crystal; space group; system; functional; remark; computed band gap [eV]; observed
CaMn2O5; Pmmn, #59; +3% uniaxial strain along [001], other dimensions held; M06-SX; -; 2.2; -
Mg2Cd4Se5S; P1, #1; -; r²SCAN; -; 1.7; -
Ba3Sc2Bi4; C2/m; -1.5% biaxial strain in the (100) plane; evGW0@r²SCAN; doubtful: the step to a band edge, which was taken from another method's bands, may not hold here; 1.0; -
C5H4N2O3Se2; P-1, #2; at 3 GPa; rVV10; -; 1.7; -
HgAsP; C2, #5; -1.2% uniaxial strain along [010]; HSE; -; 0.0; -
InAlS3; R3c, #161; +2% biaxial strain in the (0001) plane, other dimensions held; HSE06@PBE; -; 2.3; -
Mn5Sn6; Immm, #71; -; TASK; not the ground state; 0.0; -
AlNbO4; Cmcm, #63; -; BLYP; -; 3.6; -
Ba2Sc2O5; Pbam, #55; at 8 GPa; RS-DDH; -; 4.8; -
Mg4ZnCdO6; C2, #5; -; HSE12; -; 4.1; -
La4SnAsTe2; P2/m, #10; -; HSE; -; 0.0; -
Ca2Ni2O5; P4/mmm; +3.6% biaxial strain in the (110) plane; DFT-LDA; -; 0.0; -
CdZn5SSe5; P3m1, #156; -2.4% uniaxial strain along [11-20]; HSE; -; 2.2; -
AgCNS; C2/c, #15; -1.5% biaxial strain in the (100) plane; HSE; -; 3.5; AgCNS (C2/c): band gap = 3.4 eV (powder, nanostructure, diffuse reflectance)
InGa4P4Sb; Imm2, #44; -; MS2; -; 0.4; -
W3Ru3AgAl; Pmm2; -; HSE; -; 0.0; -
HfSn4S7Se3; P3m1, #156; -; rev-vdW-DF2; -; 0.6; -
rutile WO2; P42/mnm; -; HSE12s; -; 0.0; -
Co6NiGe2Si2; P3m1, #156; -; SCAN; -; 0.0; -
CrB-type YSi; -; +2.25% shear strain between [001] and [010]; rMGGAC; -; 0.0; unstrained YSi (Cmcm): band gap = 0 eV (metallic, no gap)
Mn6NiBi2; P-62m, #189; -3% biaxial strain in the (10-10) plane; HSE; -; 0.0; -
Na2ZnBr4; Cmmm; -; PBEsol+SOC; -; 3.1; -
Pt5NiGe3; Amm2; -; MS-PBEl; -; 0.0; -
LiAl2NbO6; R3, #146; -; HSE; -; 5.3; -